TiV4Si3 (titanium vanadium silicide) [I4/mcm, tetragonal], biaxially strained by +3% in the (001) plane, cell otherwise fixed | PBE (remark: doubtful: the average over energy may be far from the value at the Fermi level itself, and can even change the other way) | density of states within about 0.4 eV of the Fermi level: 0.878 states/eV per atom
La2YAl3O9 (lanthanum yttrium aluminum oxide) [P-3m1, trigonal], +1.6% uniaxial strain parallel to [11-20] | LDA | electron effective mass: 0.51 electron masses
Li2TaNbS6 [R3] | PET-OMat-S (machine-learned potential) | lowest optical phonon at the zone centre (negative if imaginary): 73.25 cm⁻¹
MgCu2ZnO4 (magnesium copper zinc oxide) [Pmmm, orthorhombic] | r2SCAN+rVV10 (remark: doubtful: it includes the strain energy of another functional's geometry) | formation energy: -1.51 eV per atom
KLaSn2O6 [I-42m] | PBEsol | formation energy: -2.21 eV per atom
Nb2O5 (niobium oxide) [P2/m, monoclinic] | r²SCAN | energy relative to the I4/mmm structure: -137.5 meV/atom
ordered Hf0.25Zr0.75O2 [Amm2, orthorhombic], under an applied pressure of 15 GPa | PET-MAD-S 1.6 (machine-learned potential) | volume: 10.5 Å³ per atom
Sc2LuAlO6 [R3] | MACE-MPA-0 (machine-learned potential) | formation energy: -3.54 eV per atom
CsCl-type InSe [Pm-3m, cubic] | PBE (remark: doubtful) | density of states within about 0.2 eV of the Fermi level: 0.428 states/eV per atom
NiZnTe2 [R3m] | r2SCAN+rVV10 | calculated band gap: 0.00 eV
InGaO3 (indium gallium oxide) [R32, rhombohedral] | PBEsol | volume: 11.2 Å³ per atom; vs measured: InGaO3 (P63/mmc): volume 11.42 Å³/atom (diffraction)
cubic perovskite BaMoO3 [Pm-3m] | WC | formation energy: -2.66 eV per atom; vs measured: formation enthalpy -1234 kJ/mol, or -2.558 eV/atom
K5AuO2I2 [Pbam], at 4 GPa | WC | electron effective mass: 0.80 electron masses
Na3OCl [Pm-3m, cubic], biaxially strained by +2% in the (111) plane, cell otherwise fixed | PBEsol | lowest optical phonon at the zone centre (negative if imaginary): 57.47 cm⁻¹ | mean electronic relative permittivity: 2.937 | long-wavelength refractive index (mean over directions): 1.714
Cd4SSe2Te [P3m1], +2% biaxial strain in the (0001) plane | PBEsol | volume: 29.4 Å³ per atom
Al3B5N8 [P3m1] | PBE+rVV10L | density of states within about 0.4 eV of the Fermi level: 0.179 states/eV per atom